NaBF4 (Pmn21) by r²SCAN → mean atomic volume 11.8 Å3/atom; vs measured: NaBF4 (Cmcm): volume = 12.11 Å³/atom (diffraction)
WReAl (P4/nmm) by r²SCAN → mean atomic volume 14.8 Å3/atom
rhombohedral HgTa2S4 (R-3m, No. 166) by r²SCAN → mean atomic volume 21.8 Å3/atom
α-SrCN2 by r²SCAN → mean atomic volume 16.7 Å3/atom; vs measured: SrCN2 (R-3m): volume = 17.12 Å³/atom (293 K, diffraction)